First-principles data

2H-CuScO<sub>2</sub>, under biaxial strain of -2% in the (0001) plane
functional: DFT-PBE
energy relative to the unstrained cell: 7.910 meV/atom
mean in-plane stress, positive in tension: -4.702 GPa

CdI2-type HfS<sub>2</sub>
functional: PBE+D3(BJ)
lowest optical phonon at the zone centre (negative if imaginary): 152.0 cm⁻¹
mean electronic relative permittivity: 9.033
long-wavelength refractive index (mean over directions): 3.006
measured: electronic permittivity = 5.3 (CdI2 type, in the basal plane, 298 K, infrared reflectance), refractive index = 2.49

Al<sub>3</sub>B<sub>5</sub>As<sub>8</sub> in Cm
functional: PET-MAD-S 1.6 (machine-learned potential)
lowest optical phonon at the zone centre (negative if imaginary): 72.71 cm⁻¹

BiSbSe3, sheet
functional: HSE06@PBE
remark: doubtful
electron affinity: 4.8 eV

Cd<sub>2</sub>ZnTe<sub>3</sub> in Cm, under uniaxial strain of +0.5% in the [001] direction
functional: HSE06@PBE
theoretical smallest direct gap: 1.297 eV

PtSn<sub>4</sub> in Ccce
functional: rSCAN
theoretical band gap: 0.0 eV
measured: band gap = 0 eV (orthorhombic PtSn4 type, metallic, no gap)

GeO2 in P3121, at 6 GPa
functional: DFT (LDA)
theoretical smallest direct gap: 3.664 eV
measured: GeO2 (rutile, P42/mnm) at ambient pressure: band gap = 4.68 eV (10 K, optical absorption)

CaHfFe<sub>4</sub> in F-43m
functional: MACE-MPA-0 (machine-learned potential)
formation energy: 0.0 eV per atom

TiAl in P4/nmm, -1.5% uniaxial strain along [100]
functional: DFT-r2SCAN
volume: 16 Å³ per atom

CdZnO2 in P3m1, +1.2% biaxial strain in the (0001) plane
functional: DFT-PBEsol
strain normal to the (0001) plane: -1.184 %

open-framework Si (Si24)
functional: DFT-PBE
theoretical band gap: 0.5 eV
measured: band gap = 1.29 eV (powder, optical absorption edge)

Zn<sub>2</sub>SSe in P-4m2, under biaxial strain of +1.5% in the (110) plane
functional: Stillinger-Weber (force field)
energy relative to the unstrained cell: 3.607 meV/atom
mean in-plane stress, positive in tension: 1.774 GPa

hexagonal-diamond Ge, +1.2% [11-20]/[0001] shear strain
functional: GFN1-xTB (tight binding)
lowest optical phonon at the zone centre (negative if imaginary): 49.10 cm⁻¹

ilmenite NaSbO3 in R-3, -1% biaxial strain in the (0001) plane
functional: DFT-r2SCAN
volume: 13 Å³ per atom
measured: unstrained NaSbO3 (R-3): volume = 12.92 Å³/atom (diffraction)

NaBr in Fm-3m, on the lattice of NaCl
functional: MS2
mean electron effective mass: 0.32 electron masses

Pt<sub>4</sub>GeSi in P-6m2
functional: PW91
density of states within about 0.2 eV of the Fermi level: 0.452 states/eV per atom

SnGe<sub>2</sub>SeTe<sub>2</sub> in P3m1, under biaxial strain of +0.75% in the (0001) plane
functional: HSE06@PBE
theoretical band gap: 0.5 eV

Ga<sub>3</sub>AsSb<sub>2</sub> in Cm, ordered, space group Imm2
functional: DFT-PBEsol
lattice constant a: 7.314 Å
lattice constant b: 12.68 Å
lattice constant c: 4.223 Å
density: 5.481 g/cm³
mean distance to the nearest neighbour: 2.529 Å

HfZr3N4 in P4/mmm
functional: DFT-PBEsol
remark: doubtful: it includes the strain energy of another functional's geometry
formation energy: -2.0 eV per atom

6H-SiC, +3.6% [11-20]/[0001] shear strain
functional: DFT-PBE
mean electron effective mass: 0.50 electron masses
measured: unstrained SiC (6H, P63mc): electron mass = 0.61 m_e

Ti2AgIn in P4mm, +2% uniaxial strain along [100], other dimensions held
functional: DFT (LDA)
remark: without LO-TO splitting
highest zone-center phonon frequency: 265 cm⁻¹

Mn<sub>3</sub>Ni<sub>5</sub> in Im-3m
functional: PET-OMat-S (machine-learned potential)
formation energy: 0.0 eV per atom

Rb<sub>6</sub>Ni<sub>2</sub>O<sub>5</sub> in P4<sub>2</sub>/mnm
functional: PBE+U
net magnetic moment: 0.0 μB per atom

Hf<sub>2</sub>TiSe<sub>6</sub> in P-3m1, +2.4% (11-20) biaxial strain, out-of-plane dimension fixed
functional: DFT (LDA)
remark: doubtful
density of states within about 0.2 eV of the Fermi level: 0.149 states/eV per atom